Calculated properties

r²SCAN+rVV10 gives rhombohedral rubidium germanium triiodide (R3m) a volume of 41.2 Å³/atom. Experimentally, RbGeI3 (Pm-3m) has a volume of 43.07 Å³/atom (diffraction).

r²SCAN predicts that monoclinic K3Sr5ThF17 (Pm) has a volume of 15.8 Å³/atom.

r²SCAN predicts that tetragonal PbCu2SiTe4 (I-42m) has a volume of 30.0 Å³/atom.

GGA-PBEsol gives trigonal Be12SiB6 (P3m1) a volume of 7.8 Å³/atom.

r²SCAN+rVV10 gives orthorhombic disodium selenate (Na2SeO4) (Fddd) a volume of 13.5 Å³/atom. Experiment gives it a volume of 13.94 Å³/atom (diffraction).

r²SCAN+D4 gives trigonal PtAuTe4 (P-3m1) a volume of 25.4 Å³/atom.

r²SCAN+rVV10 predicts that hexagonal W2Si3As3S4 (P-6) has a volume of 21.3 Å³/atom.

r²SCAN+U predicts that α-divanadium pentoxide (Pmmn) has a volume of 12.8 Å³/atom. Experiment gives it a volume of 12.80 Å³/atom (292 K, diffraction).

rev-vdW-DF2 predicts that nevskite (BiSe) (P-3m1) has a volume of 30.0 Å³/atom. As measured, BiSe (Fm-3m) has a volume of 26.87 Å³/atom (diffraction).

GGA-PBEsol predicts that B2 VRu (Pm-3m) has a volume of 13.1 Å³/atom. In experiments on it, the volume is 13.37 Å³/atom (diffraction).

r²SCAN gives Ca2CrRe2O12 (C2/c) a volume of 13.9 Å³/atom.

r²SCAN predicts that KInW2O8 (P-3m1) has a volume of 17.8 Å³/atom. Measurements on KInW2O8 (P-3c1) find a volume of 17.56 Å³/atom (diffraction).

r²SCAN+U+rVV10 gives orthorhombic copper metagermanate (Pmma) a volume of 11.6 Å³/atom. Experimentally, it has a volume of 11.95 Å³/atom (diffraction).

r²SCAN+U predicts that monoclinic Ca3Mo2O7 (Cc) has a volume of 12.7 Å³/atom.

r²SCAN predicts that Na5Ca2N (R-3m) has a volume of 31.5 Å³/atom.

r²SCAN+rVV10 predicts that (OF2)(SF6) (P1) has a volume of 12.7 Å³/atom.

HSE predicts that orthorhombic Zn2GeCl6 (Pna2_1) has a volume of 33.7 Å³/atom.

r²SCAN predicts that ScGaO3 (I-4m2) has a volume of 11.6 Å³/atom.

r²SCAN gives hexagonal OsBe (P-6m2) a volume of 11.6 Å³/atom.

r²SCAN predicts that monoclinic Dy2ZnTiO6 (Pm) has a volume of 12.9 Å³/atom.

r²SCAN+D4 predicts that triclinic C12H11BNF3 (P1) has a volume of 10.1 Å³/atom.

r²SCAN gives TiGe2 (Cmcm) a volume of 16.1 Å³/atom. Measurements on TiGe2 (Fddd) find a volume of 15.97 Å³/atom (diffraction).

r²SCAN+rVV10 predicts that rhombohedral Sn3IrF3 (R3m) has a volume of 19.4 Å³/atom.

r²SCAN+rVV10 predicts that orthorhombic RbLi2I3 (Pmn2_1) has a volume of 38.1 Å³/atom.

GGA-PBEsol predicts that YSc6Se8 (Fm-3m) has a volume of 20.9 Å³/atom.

r²SCAN+rVV10 gives HgCdAs2P2 (C222) a volume of 23.2 Å³/atom.

r²SCAN predicts that orthorhombic SiAsS (Pnma) has a volume of 23.1 Å³/atom.

r²SCAN predicts that tetragonal MgMnS2 (P-4m2) has a volume of 22.0 Å³/atom.

r²SCAN predicts that Ru2ZnB2 (Cmmm) has a volume of 10.5 Å³/atom.

r²SCAN+rVV10 gives Na2S3 (Cm) a volume of 21.9 Å³/atom.

optB86b-vdW predicts that monoclinic Mo2SiSe2S4 (Pc) has a volume of 23.6 Å³/atom.

r²SCAN+U gives monoclinic Na6Cu3Ti2GeO12 (C2/m) a volume of 10.5 Å³/atom.